Computed values

## KF, (110) film, about 11 Å thick, with Ag for the outermost K
DFT-PBE results
ionization potential: 6.3 eV

## OSb2Te2 (space group C2/m, #12), two-dimensional crystal, layer count 1
DFT-HSE06 results
ionization potential: 5.0 eV

## Sb2S3 (space group R-3m), sheet, 1 layer
r²SCAN+D4 results
ionization potential: 5.9 eV

## germanium diselenide (GeSe2), two-dimensional crystal
DFT-PBE results
ionization potential: 5.7 eV

## AlGaO3 (space group Pmn21, #31), (100) face, 7.7 Å thick film
DFT-PBE results
remark: doubtful: the cells may differ in a second way, such as a distortion that only some of them made, so their differences needn't come from the stated change
ionization potential: 6.6 eV

## K2PtH4 (space group I4/mmm), (100) surface, 8.5 Å film
HSE06@PBE results
ionization potential: 5.9 eV

## Pb2P2S7 (space group C2), (001) surface, 21.8 Å film
HSE06@PBE results
ionization potential: 6.3 eV

## C2SiTi (space group P3m1, #156), (11-20) face, 8.0 Å thick film
vdW-DF-C09 results
ionization potential: 4.0 eV

## ordered InTe0.5S0.5 (space group Pmn21, #31), (110) face, 7.8 Å thick film
DFT-PBEsol results
ionization potential: 5.4 eV

## monoclinic ZrO2 (space group P21/c), (010) surface, 7.9 Å film
DFT-PBE results
ionization potential: 3.7 eV

## diamond cubic Si (space group Fd-3m), (001) surface, 12.3 Å film, hydrogen-capped
DFT-PBE results
ionization potential: 5.0 eV

## hafnium germanate (HfGeO4) (space group Cmmm, #65), (100) face, 9.8 Å thick film
DFT-PBEsol results
ionization potential: 7.7 eV

## hafnon (hafnium silicate), (110) face, 4.7 Å thick film
DFT (LDA) results
ionization potential: 8.0 eV

## HfZrS4 (space group P2/m), sheet, 3 layers
PBE+D3(BJ) results
ionization potential: 6.3 eV

## tin disulfide (SnS2) (space group Fd-3m, #227), (001) face, 5.3 Å thick film
DFT (LDA) results
ionization potential: 6.0 eV
lab value: SnS2 (2H polytype, hexagonal layered, P-3m1): ionisation energy 6.44 eV (single crystal, (001) face, 300 K, XPS valence band and secondary electron cut-off)

## Al5GaSb6 (space group Cm), (010) surface, 13.2 Å film
DFT-r2SCAN results
ionization potential: 5.0 eV

## scandia (Sc2O3) (space group P-3m1, #164), (0001) face, 11.1 Å thick film
DFT-PBEsol results
ionization potential: 7.0 eV

## InKS2 (space group I-42d, #122), (110) face, 7.6 Å thick film
HSE06@PBE results
ionization potential: 5.8 eV

## ordered GaTe0.5S0.5, two-dimensional crystal
DFT-PBEsol results
remark: doubtful
ionization potential: 5.4 eV

## AlInMgO4 (space group R3m, #160), (11-20) face, 6.6 Å thick film
DFT-PBEsol results
ionization potential: 5.9 eV

## sodium aurate (NaAuO2) (space group C2/m, #12), (100) face, 11.9 Å thick film
DFT (LDA) results
ionization potential: 5.9 eV

## ordered MoTe1.5S0.5 (space group Cm, #8), two-dimensional crystal, 2-layer slab
HSE06@PBE results
remark: doubtful
ionization potential: 4.5 eV

## Hg2SeTe (space group P3m1), (11-20) surface, 6.7 Å film
DFT-HSE06 results
ionization potential: 5.7 eV

## sodium thioarsenate (Na3AsS4) (space group P-421c, #114), (001) face, 18.0 Å thick film
DFT-PBE results
ionization potential: 5.9 eV